Simulation summary

* Br₃Cl₃Cs₂Ge₂ (space group Cm), at 1 GPa: PBEsol V/N 30 A^3/atom
* PbSSnTe (space group R3m), -1% biaxial strain in the (0001) plane: MACE-MPA-0 (machine-learned potential) V/N 30 A^3/atom
* Ge₃Si₂Sn (space group P3m1): PBEsol V/N 24 A^3/atom
* Mo2SiGe3 (space group Pm), at 10 GPa: PW91 V/N 15 A^3/atom
* SnPtS2Se2 (space group Imm2): MACE-MPA-0 (machine-learned potential) V/N 24 A^3/atom
* GeIrNiSi (space group Pm): PBE V/N 14 A^3/atom
* O3-type CrNaO₂, -1% uniaxial strain along [1-100]: PBEsol (remark: not the ground state) V/N 10 A^3/atom
* CGeSi₁₄ (space group P4̄m2): PBEsol V/N 19 A^3/atom
* BInP₂ (space group R3m), -2.4% biaxial strain in the (0001) plane: PET-MAD-S 1.6 (machine-learned potential) V/N 18 A^3/atom
* Hf₂O₁₀Zr₃ (space group R3̄m), at 2.5 GPa: PBE V/N 11 A^3/atom
* Al₂BGaN₄ (space group Pm): SevenNet-0 (machine-learned potential) V/N 10 A^3/atom
* GePbSn₂ (space group P3m1), -1% uniaxial strain along [0001]: SCAN V/N 33 A^3/atom
* O₅SnW (space group Pm): PET-OMat-S (machine-learned potential) V/N 14 A^3/atom
* Cu₂O₄SnZn (space group P3̄m1): SevenNet-l3i5 (machine-learned potential) V/N 14 A^3/atom
* AlB₃N₄ (space group Imm2), at 1.5 GPa: GFN1-xTB (tight binding) V/N 10 A^3/atom
* C₃NbTaW (space group P3m1), -0.5% biaxial strain in the (0001) plane: PBE V/N 11 A^3/atom
* Cu4S2SeTe (space group R3m): PBEsol V/N 20 A^3/atom
* ferroelectric LiTaO3 (space group R3c): PET-MAD-S 1.6+D3(BJ) (machine-learned potential) V/N 10 A^3/atom; vs expt.: volume 10.56 Å³/atom (diffraction)
* AlGa₅P₆ (space group Pm): GFN1-xTB (tight binding) V/N 22 A^3/atom
* karrooite (MgO₅Ti₂) (space group Cmcm): PET-OMat-S (machine-learned potential) V/N 12 A^3/atom; vs expt.: volume 11.37 Å³/atom (diffraction)
* Cu (space group Fm3̄m), -3% biaxial strain in the (110) plane: GFN1-xTB (tight binding) V/N 14 A^3/atom; vs expt.: unstrained Cu (Fm-3m): volume 11.50 Å³/atom (diffraction)
* 4H-CSi, +0.75% biaxial strain in the (0001) plane: Vashishta (force field) V/N 10 A^3/atom; vs expt.: unstrained CSi (R3m): volume 10.33 Å³/atom (diffraction)
* SmNiSn4 (space group Cmcm): PBE V/N 24 A^3/atom
* ZnHgTe2 (space group P-4m2): SevenNet-l3i5 (machine-learned potential) V/N 33 A^3/atom